Simulation summary

[LAK] cubic Laves phase NbCr2: volume per atom = 14.4 A^3/atom [experiment: volume 14.13 Å³/atom (diffraction)]
[DFT (PBEsol)] rhombohedral HgCd2S2Se [R3m]: volume per atom = 26.0 A^3/atom
[DFT (PBEsol)] InAl3P3Sb [Pmm2], -3% biaxial strain in the (001) plane: volume per atom = 22.9 A^3/atom
[DFT (r2SCAN)] hexagonal Nb4MoC2N3 [P-6m2]: ρ_ab (phonon-limited, 300 K) = 22.17 micro-ohm cm, e-ph resistivity at 300 K (I ∥ c) = 68.64 micro-ohm cm, EPC constant λ = 0.289, conduction-electron mean free path at 300 K = 6.865 nm
[DFT (r2SCAN)] EuGe2-type BaSi2, -0.8% [11-20] uniaxial strain: lattice parameter along the a axis = 4.057 angstrom, lattice constant c = 5.385 angstrom, calculated density = 4.208 g/cc, ⟨d_NN⟩ = 2.725 angstrom, min. Ba–1NN distance = 3.312 angstrom, largest Ba–ligand distance in the first coordination shell = 3.315 angstrom [experiment: BaSi2 (high-pressure form, EuGe2 type, P-3m1): density 4.26 g/cm³; unstrained BaSi2 (P-3m1): a = 4.065, c = 5.347 Å (polycrystal, powder XRD)]
[DFT (PBEsol)] Sb3Al2AsN2P2 [Cm], on the lattice of In3Al2AsN2P2: ⟨d_NN⟩ = 2.141 angstrom
[hybrid DFT (HSE06)] tetragonal NaO4Cl [I-42m]: theoretical bandgap = 7.79 eV
[SCAN] ScInN2 [R-3m]: reciprocal of the direction-averaged inverse hole effective mass = 0.419 m₀
[DFT (PBEsol)] orthorhombic RuCu2Al [Pmmm]: theoretical bandgap = 0.00 eV
[GFN1-xTB (tight binding)] trigonal SiGe4C [P3m1], under 3 GPa (remark: without LO-TO splitting): highest Γ-point phonon frequency = 541 cm-1
[BEEF-vdW] tetragonal SnSi5 [I-4m2]: reciprocal of the direction-averaged inverse hole effective mass = 0.191 m₀, shear modulus (VRH average) = 53.05 GPa, polycrystalline Young's modulus (Hill) = 129.2 GPa, stiffness matrix element C11 = 155.2 GPa, stiffness matrix element C12 = 24.35 GPa
[DFT (PBEsol)] BiCuO4 [Cmmm], +1% biaxial strain in the (001) plane: N(E) within ~0.2 eV of E_F = 0.393 states/eV per atom, strain energy E_s = 1.655 meV per atom, ⟨σ_∥⟩ (tension positive) = 2.216 GPa
[hybrid DFT (HSE06)] tetragonal Ta2VMo3 [P4/mmm], same cell size and shape as Ta2NbMo3: theoretical bandgap = 0.00 eV
[HSE12+SOC] A-type Y2O3 [P-3m1], under 8 GPa: theoretical minimum direct band gap = 6.871 eV [experiment: Y2O3 (Ia-3) at ambient pressure: optical gap 5.61 eV (polycrystal, Tauc analysis of the UV absorption edge)]
[hybrid DFT (HSE06)] hexagonal NaBrF2 [P63/mmc], under 8 GPa: volume per atom = 15.3 A^3/atom
[DFT (r2SCAN)] rhombohedral RbBrCl2 [R-3m]: stiffness matrix element C13 = 5.38 GPa, stiffness matrix element C33 = 37.93 GPa, stiffness matrix element C44 = 6.12 GPa, VRH Poisson's ratio = 0.304, polycrystalline longitudinal sound velocity = 2.644 km s⁻¹, transverse elastic wave velocity in the polycrystal = 1.404 km s⁻¹
[DFT (r2SCAN)] tetragonal MnGaGe [P4/nmm]: lowest ω_opt(Γ) (< 0 if imaginary) = 92.43 cm-1
[DFT (PBEsol)] trigonal PbSn2S3 [P-3m1]: stiffness matrix element C44 = 52.20 GPa, VRH Poisson's ratio = 0.266, polycrystalline longitudinal sound velocity = 4.137 km s⁻¹, transverse elastic wave velocity in the polycrystal = 2.335 km s⁻¹, Debye characteristic temperature from elastic data = 266.8 K
[MACE-MPA-0 (machine-learned potential)] tetragonal CdSb2 [I4122], under biaxial strain of -0.75% in the (110) plane: lowest ω_opt(Γ) (< 0 if imaginary) = 28.49 cm-1
[MACE-MPA-0 (machine-learned potential)] tetragonal TaV2N3 [P4/mmm]: E_form = -0.67 eV per atom
[DFT (PBEsol)] hexagonal Fe6BSi2 [P-62m]: magnetization M = 1.33 μB/atom
[DFT (r2SCAN)] GaAlN2 [R3m], +2% biaxial strain in the (0001) plane: theoretical minimum direct band gap = 2.987 eV
[rVV10] monoclinic WNbS2Se2 [Cm]: N(E) within ~0.4 eV of E_F = 0.418 states/eV per atom
[DFT (LDA)] tetragonal ordered In0.25Ga0.75N [I-42m]: volume per atom = 12.1 A^3/atom
[SevenNet-0 (machine-learned potential)] rhombohedral CuInSiGeO6 [R3]: volume per atom = 10.0 A^3/atom
[DFT (r2SCAN)] cubic TiAg3S4 [P-43m]: calculated density = 3.806 g/cc, ⟨d_NN⟩ = 2.377 angstrom, lattice parameter along the a axis = 6.019 angstrom, average S-site bond length (4 nearest neighbors) = 2.462 angstrom
[hybrid DFT (HSE06)] rhombohedral In2SiO [R-3m]: theoretical bandgap = 0.00 eV
[HISS] TaNi6Cd [P4/mmm], on the lattice of TaNi6In: N(E) within ~0.2 eV of E_F = 0.349 states/eV per atom
[HSE03] tetragonal Rh4NiIrAl6 [I4/mmm]: N(E) within ~0.4 eV of E_F = 0.289 states/eV per atom
[DFT (PBEsol)] tetragonal ordered BaMg2PSb0.5As0.5 [I4mm]: lowest ω_opt(Γ) (< 0 if imaginary) = 60.71 cm-1
[DFT (PBEsol)] tetragonal Co2NbSi2 [I4/mmm]: resistivity ρ at 300 K = 13.3 micro-ohm cm
[DFT (PBEsol)] monoclinic Na2YScS4 [P2/m] (remark: doubtful): average electron effective mass = 0.62 m₀